DFT results

| Formula | Symmetry | Case | Theory | Remark | Result | observed |
|---|---|---|---|---|---|---|
| PdTe (palladium monotelluride) | - | (112̄0)-oriented slab, approx. thickness 10 Å, Ni instead of the outermost Pd | PBEsol | - | workfunction 4.62 eV | - |
| rubidium silver oxide RbAgO₂ | Cmcm | - | MACE-MPA-0 (machine-learned potential) | - | average volume per atom 22.0 A^3/atom | - |
| ScZn2 | P-62m | neutral Zn vacancy (next to 6 Sc and 3 Zn), 27-atom cell, Sc-rich | HSE06 | doubtful: it includes the strain energy of another functional's geometry | formation energy E_f 0.88 eV | - |
| potassium indium phosphide K₃InP₂ | Ibam | gallium dopant on an indium site, with 12.5% gallium | DD-RSH-CAM | doubtful: differences from other cells or methods may come from unequal k-meshes, smearings or other settings | theoretical widest DOS gap near the Fermi level E_F 1.827 eV; theoretical electronic gap between occupied and empty levels 1.827 eV | - |
| intermetallic Sc₃In₇ | P1̄ | niobium dopant on a scandium site (next to 10 In and 2 Sc), 1 of 9 replaced | r²SCAN | - | average DOS within approximately ±0.4 eV of the Fermi level 0.454 states/eV per atom | - |
| intermetallic Pd₂CuIn | I4/mmm | (100) face, thickness t = 8.1 Å | optB88-vdW | - | theoretical energy band gap 0.00 eV | - |
| SrZn2F6 | P-31m | (11-20) surface, 8.0 Å film | HISS | - | ionization potential 10.13 eV | - |
| Pd3Al | P4/mbm | - | LDA | - | theoretical energy band gap 0.00 eV | - |
| In₂Ga₂P₃As | P3m1 | (112̄0) face, thickness t = 10.1 Å | HSE06 | - | ionization potential 5.53 eV | - |
| intermetallic Ru₂NiCuAl₂ | P4mm | neutral nickel antisite on the aluminum site (8-fold site), 24-atom host supercell, chemical potentials taken from the elemental phases | r²SCAN+rVV10 | - | formation energy E_f 1.76 eV | - |
| gold indium telluride AuInTe₂ | Pccm | ultrathin sheet, 4 layers thick | TASK | - | ionization potential 5.60 eV | - |
| intermetallic La₂ZnAg₇ | Amm2 | - | PBEsol | - | average DOS within approximately ±0.4 eV of the Fermi level 0.616 states/eV per atom | - |
| SnSTe | Imma | - | PBEsol | - | average DOS within approximately ±0.4 eV of the Fermi level 0.269 states/eV per atom | - |
| YZnAl | P-62m | - | MACE-MPA-0 (machine-learned potential) | - | bulk modulus 72 GPa | - |
| francium potassium silver antimonide Fr₃K₂AgSb₂ | R3̄m | tin dopant on an antimony site, 1 of 8 replaced | r²SCAN | - | substitution energy 1.65 eV | - |
| MgI₂ (magnesium iodide) | P3m1 | - | PET-OMAD-S+D3(BJ) (machine-learned potential) | - | average volume per atom 31.0 A^3/atom | MgI2 (P-3m1): volume 34.18 Å³/atom (150 K, diffraction) |
| In3Ga2AlAs6 | Pmm2 | Ge substituting for Ga, 1 in 4 | PET-OMAD-S (machine-learned potential) | - | substitution energy 0.88 eV | - |
| intermetallic NiAuIn₄ | P4/mmm | neutral vacancy on the gold sublattice, 24-atom host supercell, chemical potentials taken from the elemental phases | r²SCAN | - | formation energy E_f 1.34 eV | - |
| Ga₆As₄PSb | P1 | - | MACE-MPA-0 (machine-learned potential) | - | polycrystalline longitudinal sound velocity 3.987 km/s; transverse wave speed c_T in a polycrystalline solid 2.116 km/s; θ_D^el 243.5 K | - |
| BaPbF₆ (barium hexafluoroplumbate) | R3̄ | - | PBEsol | - | min. optical phonon freq. at Γ (imag. as negative) 84.11 1/cm | - |
| intermetallic Co₃GaAl₃ | R3̄m | lead dopant on a gallium site, 1 of 4 replaced | PBEsol | - | average DOS within approximately ±0.4 eV of the Fermi level 0.560 states/eV per atom; spin polarisation of the electronic states near the Fermi level 2.96 %; total spin magnetic moment of the cell 3.084 μB; maximum local spin moment 0.334 μB | - |
| AgHg2TlS4 | I-42m | Cd substituting for Ag, 1 in 4 | r²SCAN | - | cell parameter a 5.948 Å; c-axis lattice parameter 11.86 Å; ⟨d⟩ from the doped site to its 4 NNs 2.562 Å; ΔV/V (per-atom volumes) 1.325 % | - |
| titanium iridium germanide TiIrGe | P6̄2m | - | PBEsol | - | formation energy per atom -0.74 eV per atom | - |
| bismuth indium selenide Bi₃InSe₆ | Cmc2₁ | (110) face, thickness t = 8.9 Å | HSE06 | - | E_vac − E_CBM 4.14 eV | - |
| Sc5Ni4Zn | P4/mmm | (110) surface, 6.7 Å film | PBEsol | - | workfunction 3.66 eV | - |
| intermetallic La₃Ag₂Zn | P4/mmm | (110) face, thickness t = 10.6 Å | PBEsol | - | workfunction 2.87 eV | - |
| intermetallic NbW | P4/nmm | - | r²SCAN | - | average DOS within approximately ±0.2 eV of the Fermi level 0.594 states/eV per atom; average Fermi velocity 7.309 10⁵ m/s | - |
| Cr4Ga | I4/m | - | PBEsol | - | average volume per atom 11.6 A^3/atom | - |
| intermetallic Ta₃WCo₈ | P3m1 | neutral vacancy on the tantalum sublattice (next to 12 Co and 4 Ta), 36-atom host supercell | HSE06 | - | average DOS within approximately ±0.4 eV of the Fermi level 0.489 states/eV per atom; spin polarisation of the electronic states near the Fermi level -0.09 %; total spin magnetic moment of the cell 48.34 μB; maximum local spin moment 2.115 μB | - |
| CaPd4Ga6 | P-6m2 | - | LDA (VWN) | - | average DOS within approximately ±0.4 eV of the Fermi level 0.363 states/eV per atom | - |
| MgGa2GeN4 | Amm2 | - | r²SCAN | - | median ħω of optical transitions 7.660 eV | - |
| V8Ga2C3N3 | P-3m1 | - | HSE06 | - | single-crystal elastic constant C33 412.0 GPa; single-crystal elastic constant C44 159.0 GPa; Poisson's ratio (Hill) 0.252 | - |